Computed values

We ran r2SCAN+U on MnCrCl$_{4}$ (P2$_{1}$2$_{1}$2, #18) and found that its current spin polarization P (maximized over direction) is 0.0 %, its maximum altermagnetic splitting ΔE$_{max}$ is 0.00 eV, its avg. altermagnetic splitting ΔE$_{avg}$ is 0.000 eV and its altermagnetic (AM) stabilisation energy ΔE = min(E$_{non}$-AM) − min(E$_{AM}$) is -6.9 meV per magnetic atom. We ran r2SCAN+rVV10 on Cu$_{2}$Zn$_{2}$Al$_{4}$Te$_{9}$ (C2, #5) and found that its density is 5.18 g/cc, its energy relative to competing phases is 9 meV per atom and its cohesive energy is 3.36 eV per atom. When CuAu2O4 (P4/m) is calculated with r²SCAN, the net spin moment is 0.00 Bohr magnetons per atom. When Na2Se (Fm-3m) is measured, the volume is 26.31 Å³/atom (diffraction). We ran r²SCAN on Na$_{2}$Se (P$\bar{6}$2m, #189) and found that its mean atomic volume is 23.7 Å³/atom. We ran r2SCANh on GaAl$_{2}$P$_{3}$ (Cmc2$_{1}$, #36) and found that its net spin moment is 0.00 Bohr magnetons per atom. We ran HSE06 on Rb$_{2}$CuScCl$_{6}$ (Fm$\bar{3}$m, #225) and found that its calculated band gap E$_{g}$ is 3.70 eV. When CuInTeS (I212121) is calculated with r2SCAN+rVV10, the heat of formation is -0.44 eV per atom. When NaAgIn$_{2}$Te$_{4}$ (I$\bar{4}$, #82) is calculated with r2SCAN+rVV10, the net spin moment is 0.00 Bohr magnetons per atom. Measurements on Th2N2S (P-3m1) find a density of 9.04 g/cm³ (Ce2O2S type, X-ray density, X-ray diffraction). When Th2N2S (P-3m1) is calculated with r²SCAN, the density is 8.95 g/cc, the energy relative to competing phases is -289 meV per atom and the cohesive energy is 7.14 eV per atom. When Hf$_{5}$Al$_{3}$N (P6$_{3}$/mcm, #193) is calculated with r²SCAN, the calculated band gap E$_{g}$ is 0.00 eV. When YAsTe (Pnma) is calculated with r²SCAN, the bulk modulus is 68 GPa. We ran r2SCAN+D4 on (C$_{2}$H$_{8}$N)$_{2}$(Br$_{2}$)Br$_{2}$ (C2/m, #12) and found that its density is 2.09 g/cc and its energy relative to competing phases is 85 meV per atom.